Computed values

InGa$_3$Al$_2$Sb$_6$ (#8) by PET-MAD-S 1.6 (machine-learned potential) → enthalpy of formation -0.23 eV per atom
K$_2$ZrWO$_6$ (#123), 3 GPa by GGA-PBEsol → V/N 13.0 Å³ per atom
Ag2TaNbO6 (C2) by DFT-LDA (remark: doubtful: it includes the strain energy of another functional's geometry) → enthalpy of formation -2.15 eV per atom
A15 trimolybdenum silicide by GGA-PBE → enthalpy of formation -0.32 eV per atom; vs experiment: formation enthalpy = -125.2 kJ/mol (single crystal, 298 K)
IrCu$_3$ (#225) by GGA-PBE → ρ 12.47 g/cm^3, mean nearest-neighbour distance 2.549 Å, a 5.886 Å, mean distance d$_{avg}$ of the 8 nearest atoms from the Ir site 2.549 Å
Li2O (Fm-3m), +3.6% biaxial strain in the (001) plane, other dimensions held by r2SCAN+D3(BJ) → E$_{strain}$ 15.31 meV per atom, mean in-plane stress σ$_∥$ (positive = tensile) 8.089 GPa
CuGaSe2 (P3m1) by PBE+U → V/N 23.1 Å³ per atom; vs experiment: CuGaSe2 (I-42d): volume = 21.76 Å³/atom (293 K, diffraction)
Ta$_2$IrCo$_5$ (#38), ε$_{biax}$ = -3.6% in the (010) plane, all other strains zero by GGA-PBE → average DOS within approximately ±0.2 eV of the Fermi level 0.803 states/eV per atom
rhombohedral lanthanum aluminate (#167) by r²SCAN → V/N 10.9 Å³ per atom; vs experiment: volume = 11.05 Å³/atom (diffraction)
lithium orthogermanate (#2), (001) in-plane biaxial strain of -1% by GGA-PBEsol → a 5.083 Å, b-axis lattice constant 5.110 Å, unit-cell edge length c 7.668 Å, ρ 3.135 g/cm^3, mean nearest-neighbour distance 1.844 Å, d$_{min}$(Ge–first shell) 1.746 Å
ordered Ge$_{0.75}$Sn$_{0.25}$ (#115) by GGA-PBEsol (remark: doubtful: the k-mesh, or the interpolation on it, may be too coarse) → bulk elastic modulus 58 GPa
silica (#63), ε$_{biax}$ = +1% in the (100) plane, all other strains zero by r²SCAN → electron effective mass m* 0.62 m_0; vs experiment: SiO2 (amorphous): electron mass = 0.5 m_e (film, tunnelling effective mass, thermally grown thin oxide, Fowler-Nordheim tunnelling)
Sc$_4$YN$_5$ (#139), +0.5% axial strain in the [001] direction by GGA-PBEsol → a 3.229 Å, unit-cell edge length c 22.85 Å, ρ 4.723 g/cm^3, mean nearest-neighbour distance 2.220 Å, d$_{min}$(N–first shell) 2.204 Å, maximum distance from N to its first-shell neighbors 2.397 Å
PtNiGeSi (#6), (010) in-plane biaxial strain of -1.5% by MACE-MPA-0 (machine-learned potential) → E$_{strain}$ 3.115 meV per atom, mean in-plane stress σ$_∥$ (positive = tensile) -2.300 GPa
ordered Hf$_{0.75}$Zr$_{0.25}$O$_2$ (#115), (100) in-plane biaxial strain of -0.5% by GGA-PBE → unit-cell edge length c 10.45 Å, ρ 9.227 g/cm^3, mean nearest-neighbour distance 2.075 Å, d$_{min}$(O–first shell) 2.070 Å, maximum distance from O to its first-shell neighbors 2.084 Å, ε$_{zz}$ (z normal to the (100) plane) 0.400 %
Sc$_2$InGaSe$_6$ (#146), (0001) in-plane biaxial strain of +1% by GGA-PBEsol → V/N 23.8 Å³ per atom
ordered Ti$_{0.75}$Zr$_{0.25}$O$_2$ (#6), at the lattice parameters of Ti$_3$GeO$_8$ by r²SCAN → mean nearest-neighbour distance 1.858 Å, mean distance d$_{avg}$ of the 5 nearest atoms from the Zr site 2.023 Å
bismuth indate (#62) by PBE+D3 → V/N 14.3 Å³ per atom; vs experiment: volume = 13.99 Å³/atom (diffraction)
PdNiGe2 (Pmn21), +0.75% biaxial strain in the (001) plane by SevenNet-l3i5 (machine-learned potential) → V/N 15.2 Å³ per atom
silver iodide (#225) by GGA-PBEsol → enthalpy of formation -0.31 eV per atom; vs experiment: AgI (phase not stated): formation enthalpy = -61.84 kJ/mol (298 K)
ordered W$_{0.6}$Mo$_{0.4}$Si$_2$ (#12) by r²SCAN → enthalpy of formation -0.37 eV per atom
ordered AlAs$_{0.25}$Sb$_{0.75}$ (#121), (001) in-plane biaxial strain of -2.4% by PET-OMAD-S (machine-learned potential) → E$_{strain}$ 8.300 meV per atom, mean in-plane stress σ$_∥$ (positive = tensile) -2.033 GPa
TiMoAl$_6$ (#123) by GGA-PBEsol → average DOS within approximately ±0.2 eV of the Fermi level 0.364 states/eV per atom
CdMnTe$_2$ (#166) by RPBE → average DOS within approximately ±0.4 eV of the Fermi level 0.352 states/eV per atom, largest atomic spin magnetic moment 4.223 Bohr magnetons